Calculated properties

* B2 TiFe: PBE+D3 bulk elastic modulus 209 GPa
* orthorhombic Ga2Sn2S5 (Pna21, No. 33): GGA-PBEsol unit-cell parameter a 12.337 Å, unit-cell parameter b 6.198 Å, c-axis length 10.777 Å [lab value: a = 12.41, b = 6.22, c = 10.88 Å (diffraction, on the paper's own axes)]
* tetragonal barium gadolinium niobate (I4/m, No. 87): revPBE static dielectric constant 75.8 [lab value: static permittivity = 40 (Hakki-Coleman resonator)]
* α-tin (Fd-3m, No. 227): PET-OMAD, harmonic, on a structure that the potential relaxed and DFT didn't (remark: the same as without the splitting, since it has no polar mode) NAC-corrected ω_max at Γ 183 cm^-1 [lab value: zone-centre LO phonon = 197 cm⁻¹ (α-Sn, diamond structure, degenerate with TO)]
* triclinic Tl4Nb2S11 (P-1, No. 2): r2SCAN0 unit-cell parameter a 8.032 Å, unit-cell parameter b 9.062 Å, c-axis length 13.273 Å, α 72.16 °, beta 88.78 °, unit-cell parameter γ 84.85 °
* hexagonal lanthanum oxide (P-3m1, No. 164): revTPSS E_form -3.44 eV atom⁻¹ [lab value: formation enthalpy = -1793.7 kJ/mol (A-type, 298 K)]
* rock-salt RbH (Fm-3m), on the r2SCAN+rVV10 structure: AFQMC cohesive energy per atom 1.85 eV atom⁻¹ [lab value: cohesive energy = 82.8 kcal/mol (298 K)]
* monoclinic double perovskite Sr2YbNbO6: HSE unit-cell parameter a 5.774 Å, unit-cell parameter b 5.833 Å, c-axis length 10.001 Å, beta 125.06 ° [lab value: a = 5.79, b = 5.817 Å (295 K, neutron powder diffraction, on the paper's own axes)]